First-principles data

According to GLLB-SC, the (0001) hexagonal diamond Si surface (P63/mmc, hexagonal) (hydrogen-terminated film, 9.5 Å thick) has a computed band gap of 1.47 eV. Experiment gives bulk Si (4H, P63/mmc) an optical gap of 1.2 eV (single crystal). At the SCAN level, the (11-20) ordered In0.5Ga0.5Sb0.5As0.5 surface (P3m1, trigonal) (d_slab = 8.7 Å) shows an ionisation energy of 5.06 eV. At the DFT-PBE level, NaLiMgC2O6 (R3, rhombohedral) (remark: doubtful: the cell and its end members may not have kept one structure) shows a mixing energy relative to Na2MgC2O6 and Li2MgC2O6 in the R-3 structure of 3.047 meV atom⁻¹. At the DFT (LDA) level, the (11-20) VMoN2 surface (P-6m2, hexagonal) (d_slab = 8.5 Å) (remark: doubtful: it includes the strain energy of another functional's geometry) shows a specific surface energy of 2.75 J/m2. At the DFT-r2SCAN level, Sc (Fm-3m) shows a Poisson's ratio (Voigt–Reuss–Hill average) of 0.341, an aggregate compressional wave velocity VP of 5.139 km/s, an aggregate shear-wave velocity VS of 2.526 km/s and a ΘD (elastic) of 287.9 K. In experiments on Sc (P63/mmc), the longitudinal speed of sound is 5.57 km/s, the transverse speed of sound is 3.07 km/s (polycrystal, transducer transit time) and the Debye temperature is 345.3 K. In experiments on Sc (α, P63/mmc), the Poisson's ratio is 0.279. At the DFT (LDA) level, the (100) ordered W0.5Mo0.5 surface (Cmmm, orthorhombic) (d_slab = 4.7 Å) shows a vacuum work function of 3.89 eV. At the DFT-PBEsol level, neutral antisite arsenic on the zinc sublattice in ZnSnAs2 (R3m, rhombohedral) (calculated in a cell of 28 atoms) shows a density of states N(E) averaged over approximately EF ± 0.4 eV of 0.218 states/eV per atom. According to DFT-PBEsol, KInTe2 (I4/mcm, tetragonal) has an a-axis length of 8.562 Å and a lattice constant c of 7.278 Å. As measured, it has a = 8.598, c = 7.312 Å (296 K, diffraction). According to DFT-PBEsol, TiNiSi2 (Pmmn) has a cell volume per atom of 13.0 Å³/atom. At the RPBE level, the (010) SiO2 surface (Cc, monoclinic) (d_slab = 8.8 Å) (remark: doubtful: it includes the strain energy of another functional's geometry) shows a specific surface energy of 1.61 J/m2. In the lab, SiO2 (phase not stated) shows a mean surface energy of 0.287 J/m² (surface free energy in vacuo). According to DFT (LDA), Sr2CuO4 (I4/mmm, tetragonal) (remark: doubtful) has a density of states N(E) averaged over approximately EF ± 0.4 eV of 0.408 states/eV per atom. At the PET-OMat-S (machine-learned potential) level, the (110) B2 NiAl surface (Pm-3m, cubic) (d_slab = 22.3 Å) shows a specific surface energy of 1.57 J/m2. According to DFT-PBE, the (11-20) ordered CdS0.6Se0.4 surface (R3m, rhombohedral) (d_slab = 6.4 Å) has an electron affinity (EA) of 4.18 eV. According to DFT-r2SCAN, zinc incorporated on the aluminum sublattice (next to 6 Al, 3 Ta and 3 Ti) in Ti5TaAl2C4 (P3m1, trigonal) (25% Zn doping) has a density of states N(E) averaged over approximately EF ± 0.4 eV of 0.324 states/eV per atom. At the PBE0@PBE level, the (010) ordered Sn0.5Si0.5O2 surface (Cmmm, orthorhombic) (d_slab = 12.9 Å) shows an electron affinity (EA) of 4.83 eV. At the MACE-MPA-0 (machine-learned potential) level, ordered HfSn0.5Ge0.5O4 (Immm, orthorhombic) shows a G_VRH of 93.56 GPa, an E_VRH of 240.1 GPa, a maximum zone-centre vibrational frequency of the computational cell of 751.1 cm-1, a mixing energy relative to HfSnO4 and HfGeO4 in the Cmmm structure of 7.022 meV atom⁻¹, a Poisson's ratio (Voigt–Reuss–Hill average) of 0.283 and an aggregate compressional wave velocity VP of 6.283 km/s.